Computed values

PBEsol predicts that a neutral O vacancy (next to 2 Ga and 2 Y) in YGaO3 (R32) (40-atom cell) has a mean outward shift of the defect site's first shell of neighbours of -0.100 Å and a largest shift of a host atom of 0.662 Å. r2SCAN predicts that a Cd dopant on an In site in InScSi2O7 (C2) (1 of 4 replaced) has a net spin moment of the cell of 1 μB and a largest spin moment on one atom of 0.136 μB. LDA predicts that the (110) surface plane of InCdAg (Fmmm) (d_slab = 7.0 Å) has a work function of 4.45 eV. r2SCAN gives W4Ge3Si5 (Cm) a density of states within about 0.4 eV of the Fermi level of 0.138 states/eV per atom. PBEsol predicts that the (10-10) surface of Hf2S (P63/mmc) (8.8 Å film) (remark: doubtful: it includes the strain energy of another functional's geometry) has a surface energy of 2.34 J/m². SCAN gives InGaN2 (P3m1) a calculated widest gap near the Fermi level of 0.576 eV and a calculated gap between filled and empty levels of 0.576 eV. Experiment gives In0.5Ga0.5N (alloy, wurtzite, P63mc) a band gap of 1.75 eV (film, 295 K, optical absorption). PBEsol predicts that AlCuCo (F-43m) (remark: without LO-TO splitting) has a highest zone-center phonon frequency of 314 cm⁻¹. PBE gives Na3In (Fm-3m) a calculated band gap of 0.00 eV. rSCAN predicts that CuPdIr2B2 (Cc) (remark: doubtful: it includes the strain energy of another functional's geometry) has a formation energy of -0.26 eV per atom. r2SCAN predicts that SnSi7 (C2/m) has a volume of 21.7 Å³ per atom. HSE06 gives the (11-20) surface plane of Li5Cl3Br2 (R-3m) (d_slab = 3.6 Å) an ionization potential of 7.51 eV. PET-MAD-S 1.6 (machine-learned potential) predicts that Y3Ga2InN6 (Cm) has a formation energy of -1.01 eV per atom. r2SCAN gives Sn2CuCo (P-3m1) a volume of 17.6 Å³ per atom. r2SCAN+D3(BJ) gives Al4Se3S (P3m1) a lattice constant a of 3.697 Å and a lattice constant c of 16.30 Å. LDA gives a neutral Al monovacancy (14-fold site) in Al3CoRu2 (Cmmm) (24-atom cell, μi = μi(pure element)) (remark: doubtful: it includes the strain energy of another functional's geometry) a formation energy of 4.68 eV. PBEsol gives a neutral O monovacancy in NaInO2 (sodium indate) (R-3m) (28-atom cell, μi = μi(pure element)) a formation energy of 4.33 eV.